Formula; Symmetry; System; Functional; Remark; Highest phonon wavenumber at q = 0 (without LO–TO splitting) [cm^-1]; measured
alpha-GaN; -; +4.5% shear deformation between [0001] and [1-100]; PBEsol; without LO-TO splitting; 677; unstrained GaN (P63mc): highest zone-centre phonon = 692 cm⁻¹ (300 K, inelastic x-ray scattering)
SrMg3SnN4; Cm; +2.25% (001) biaxial strain; r2SCAN; without LO-TO splitting; 712; -
zincite (ZnO); -; -; rigid-ion Morse (force field); without LO-TO splitting; 658; highest zone-centre phonon = 551.7 cm⁻¹ (single crystal, 10 K, inelastic neutron scattering)
Sc3In3BN7; R3m; -; PBEsol; without LO-TO splitting; 657; -
CuY3N; Pm-3m; -; PET-MAD-S 1.6 (machine-learned potential); without LO-TO splitting; 403; -
BaSrPb2O6; Imm2; -; r2SCAN; without LO-TO splitting; 617; -
Mg2HgZn2S5; R3m; -; PET-OMat-S (machine-learned potential); without LO-TO splitting; 379; -
L12 AgCu3; Pm-3m; -; HSEsol; without LO-TO splitting; 221; -
B3N2P; Imm2; +1.2% (100) biaxial strain; r2SCAN; without LO-TO splitting; 980; -
Rh2PdAuNi4Ge4; I4mm; -0.8% (001) biaxial strain; PET-OMAD-S (machine-learned potential); without LO-TO splitting; 323; -
GeTe2; P21/c; -; rVV10; without LO-TO splitting; 209; -
alpha-cristobalite GeO2; P41212; -; r2SCAN; without LO-TO splitting; 948; GeO2 (rutile-type, P42/mnm): highest zone-centre phonon = 873 cm⁻¹ (300 K, micro-Raman spectroscopy)
Ba6S5Te; C2/m; -; PBEsol; without LO-TO splitting; 216; -
rutile VO2; P42/mnm; -; HSE06; without LO-TO splitting; 817; VO2 (low-temperature phase, P21/c): highest zone-centre phonon = 710 cm⁻¹ (infrared-active, E perpendicular to a_m, infrared spectroscopy)
BaMnWO6; P312; -2% uniaxial strain along [11-20]; HSE06; without LO-TO splitting; 826; -
Rh6CuNiAl4; I4/mmm; -; PBEsol; without LO-TO splitting; 372; -
Ga3AlN2P2; R3m; -; PET-OMat-S (machine-learned potential); without LO-TO splitting; 665; -
GaBrCl2; P1; -; r²SCAN+D3(BJ); without LO-TO splitting; 302; -
MoPt4; I4/m; (001)-plane biaxial strain: +1%, cell clamped out of plane; r2SCAN; without LO-TO splitting; 162; -
Ba2Zn2SiGe; P-6m2; using the Ba2Zn2SiSn cell parameters; PBEsol; without LO-TO splitting; 218; -
BeCd3S4; I-42m; -; PBEsol; without LO-TO splitting; 505; -
MgLi2SiSe4; I-42m; -; PBEsol; without LO-TO splitting; 441; -
LaNiCuGa; R3m; -; r2SCAN; without LO-TO splitting; 231; -
NbZrCN; Pmm2; -; PET-OMat-S (machine-learned potential); without LO-TO splitting; 695; -
Ti2Cd; I4/mmm; -; r2SCAN; without LO-TO splitting; 277; -
hexagonal diamond Sn; -; -1% (0001) biaxial strain; MACE-MPA-0 (machine-learned potential); without LO-TO splitting; 166; Sn (β-Sn, I41/amd): highest zone-centre phonon = 126.6 cm⁻¹ (Γ5 mode, zero-pressure value of fit to pressure data, Raman spectroscopy)
TiSn3S3Se5; P3m1; [1-100] axis strained uniaxially by +0.8%; PET-MAD-S 1.6+D3(BJ) (machine-learned potential); without LO-TO splitting; 338; -
BrCl; Cmcm; -0.5% (100) biaxial strain; PBEsol+D4; "doubtful: it relaxed to a cell whose proportions differ from the given one's by over 8%; without LO-TO splitting"; 284; -
marcasite-type FeSe2; -; pressure: 8 GPa; r2SCAN; without LO-TO splitting; 348; -
ZrTeSe4; C2/m; -; rVV10; without LO-TO splitting; 220; -
Ti3IrPdIn3; P-6; -; PBEsol; without LO-TO splitting; 257; -
Nb2WTaC4; Cm; -; PBEsol; without LO-TO splitting; 629; -